Computed values

When AuZrCl$_{6}$ (P$\bar{1}$) (-2% biaxial strain parallel to (010)) is calculated with vdW-DF3-opt2, the atomic volume is 24.3 A^3/atom.
When Ir$_{2}$BaAs$_{2}$ (I4/mmm) is calculated with DFT (r2SCAN), the atomic volume is 21.5 A^3/atom.
We ran PET-MAD-S 1.6 (machine-learned potential) on Al$_{2}$CuLiTe$_{4}$ (I$\bar{4}$) and found that its atomic volume is 28.5 A^3/atom.
When Mg2BiS (R-3m) is calculated with r²SCAN+rVV10, the atomic volume is 21.9 A^3/atom.
We ran DFT-PBEsol on α-Ta$_{2}$C and found that its atomic volume is 13.6 A^3/atom. Measurements on it find a volume of 13.77 Å³/atom (293 K, diffraction).
We ran DFT (r2SCAN) on InNbSc (I4mm) and found that its atomic volume is 20.8 A^3/atom.
We ran DFT-PBEsol on NbLi$_{3}$O$_{4}$ (I4/mmm) and found that its atomic volume is 8.8 A^3/atom. In experiments on NbLi3O4 (C2/m), the volume is 9.48 Å³/atom (300 K, diffraction).
When HgBa$_{2}$SOBr$_{2}$ (Cm) is calculated with SevenNet-0 (machine-learned potential), the atomic volume is 32.6 A^3/atom.
We ran MACE-MPA-0 (machine-learned potential) on PtN2 (Pa-3) (-0.75% uniaxial strain along [001]) and found that its atomic volume is 9.8 A^3/atom.
When YLiSTe (R-3m) is calculated with r²SCAN+D3(BJ), the atomic volume is 24.6 A^3/atom.
When LiLu2RuO6 (P21/c) is calculated with hybrid DFT (HSE06), the atomic volume is 11.0 A^3/atom.
We ran r²SCAN+D3(BJ) on MgBr$_{2}$ (R$\bar{3}$m) and found that its atomic volume is 26.6 A^3/atom.